DFT results

compound; space group; case; method; remark; result; experimental value
Sb2FeAlO6; C2/m; -; LAK; -; "DOS within ~0.2 eV of EF 0.259 states/eV per atom; spin polarization P close to the Fermi level -57.85 %"; -
Ni2In3; P-3m1; -; DFT-PBEsol; -; DOS within ~0.2 eV of EF 0.352 states/eV per atom; -
rock-salt HfN; Fm-3m; -; DFT-PBE; -; "DOS within ~0.2 eV of EF 0.301 states/eV per atom; average electron speed at the Fermi level 11.04 10⁵ m/s; GH 154.6 GPa; polycrystalline Young's modulus (Hill) 390.1 GPa; elastic tensor component C11 599.9 GPa; elastic tensor component C12 109.4 GPa"; shear modulus 141 GPa (isotropic average), Young's modulus 498 GPa (rock salt, orientation average from single-crystal elastic constants), C11 679 GPa (295 K, neutron scattering), C12 119 GPa (295 K, neutron scattering)
MoSb; P-6m2; -; DFT-r2SCAN; -; "DOS within ~0.2 eV of EF 0.425 states/eV per atom; average electron speed at the Fermi level 5.687 10⁵ m/s"; -
CaPb2; P63/mmc; -3% biaxial strain in the (0001) plane, other dimensions held; revPBE; -; "DOS within ~0.2 eV of EF 0.463 states/eV per atom; total energy per atom referenced to zero strain 20.31 meV per atom; average of the two in-plane principal stresses (tension taken as positive) -3.283 GPa"; -
perovskite-type Mn4C; -; -; DFT-PBEsol; doubtful; "DOS within ~0.2 eV of EF 0.804 states/eV per atom; largest atomic spin magnetic moment 3.005 μ_B"; -
PdCo5; P-6m2; -; DFT-PBEsol; -; "DOS within ~0.2 eV of EF 0.942 states/eV per atom; spin polarization P close to the Fermi level -64.24 %; largest atomic spin magnetic moment 1.799 μ_B"; -
InAu2PbSn2; R3m; -; DFT-r2SCAN; -; DOS within ~0.2 eV of EF 0.345 states/eV per atom; -
TaNbC2; P-6m2; -; DFT-PBE; -; DOS within ~0.2 eV of EF 0.851 states/eV per atom; -
Ge3C; P3m1; -; DFT (LDA); -; DOS within ~0.2 eV of EF 0.121 states/eV per atom; -
Pt3Cd3Ga2; Pmm2; [001] axis strained uniaxially by +0.8%; r²SCAN+rVV10; -; DOS within ~0.2 eV of EF 0.308 states/eV per atom; -
Au3Ag3Sb2; Pmm2; -; DFT-PBEsol; -; DOS within ~0.2 eV of EF 0.344 states/eV per atom; -
Heusler LiAg2Sn; -; -; DFT-PBEsol; -; "DOS within ~0.2 eV of EF 0.231 states/eV per atom; average electron speed at the Fermi level 11.96 10⁵ m/s; GH 21.00 GPa; polycrystalline Young's modulus (Hill) 57.59 GPa; elastic tensor component C11 81.95 GPa; elastic tensor component C12 70.99 GPa"; -
TiNbCo6; P-6m2; [0001], [1-100] shear strain component = +2.25%; DFT-PBEsol; -; "DOS within ~0.2 eV of EF 1.169 states/eV per atom; largest atomic spin magnetic moment 0.000 μ_B; total energy per atom referenced to zero strain 2.022 meV per atom; shear stress 2.506 GPa"; -
NbMoCo6; P-6m2; -2.25% uniaxial strain along [0001]; DFT-PBE; doubtful; "DOS within ~0.2 eV of EF 0.875 states/eV per atom; largest atomic spin magnetic moment 0.355 μ_B"; -
C54 TiSi2; -; at p = 9 GPa; DFT-PBE; -; DOS within ~0.2 eV of EF 0.351 states/eV per atom; -
CuBe4P3; P-6m2; at p = 1 GPa; DFT-PBE; -; DOS within ~0.2 eV of EF 0.367 states/eV per atom; -
HfNbN2; P4/mmm; [100] axis strained uniaxially by +2%; DFT-PBEsol; -; "DOS within ~0.2 eV of EF 0.428 states/eV per atom; uniaxial stress σ (positive in tension) 5.797 GPa"; -
TiNbN2; P4/mmm; ε = +2% along [100], all other strain components zero; DFT-PBE; -; "DOS within ~0.2 eV of EF 0.486 states/eV per atom; average electron speed at the Fermi level 7.532 10⁵ m/s; uniaxial stress σ (positive in tension) 8.637 GPa"; -
Nb3Mo3Al2; R32; (0001) biaxial strain, ε = -2%; DFT-PBE; -; "DOS within ~0.2 eV of EF 0.954 states/eV per atom; total energy per atom referenced to zero strain 12.39 meV per atom; average of the two in-plane principal stresses (tension taken as positive) -6.121 GPa"; -
Fe2S3; R-3c; +3% uniaxial strain along [0001], other dimensions held; DFT-PBEsol; doubtful; DOS within ~0.2 eV of EF 0.480 states/eV per atom; -
CaMoS2Cl; I-4m2; -; DFT-PBE; -; DOS within ~0.2 eV of EF 0.547 states/eV per atom; -
Ta2N; P63/mmc; -; DFT-PBE; -; DOS within ~0.2 eV of EF 0.508 states/eV per atom; -
TaW2; Fmmm; [001] axis strained uniaxially by +1.2%; DFT-PBE; -; "DOS within ~0.2 eV of EF 0.446 states/eV per atom; average electron speed at the Fermi level 7.739 10⁵ m/s"; -
MgC12; -; sheet, on the lattice of CdC12; DFT-PBE; -; DOS within ~0.2 eV of EF 0.070 states/eV per atom; -
WC-type NbN; P-6m2; (10-10) biaxial strain, ε = -2.4%; DFT-PBE; -; "DOS within ~0.2 eV of EF 0.120 states/eV per atom; total energy per atom referenced to zero strain 29.54 meV per atom; average of the two in-plane principal stresses (tension taken as positive) -18.54 GPa"; -
HfSi3C3Sn; Cm; -; rSCAN; -; DOS within ~0.2 eV of EF 0.237 states/eV per atom; -
Mn2Co2N; Cmmm; [010], [100] shear strain component = +3%; DFT-PBE; doubtful: the cell may not be fully relaxed; "DOS within ~0.2 eV of EF 0.696 states/eV per atom; spin polarization P close to the Fermi level 33.34 %"; -
BiRuO3; P4mm; at p = 5 GPa; DFT (LDA); -; DOS within ~0.2 eV of EF 0.570 states/eV per atom; -
NiCoSi2; P4/mmm; -; DFT-r2SCAN; -; "DOS within ~0.2 eV of EF 0.523 states/eV per atom; average electron speed at the Fermi level 4.225 10⁵ m/s"; -
CSi3; P3m1; -; DFT-PBE; -; DOS within ~0.2 eV of EF 0.162 states/eV per atom; -
NbTiSi2; Cmmm; -; WC; doubtful; DOS within ~0.2 eV of EF 0.506 states/eV per atom; -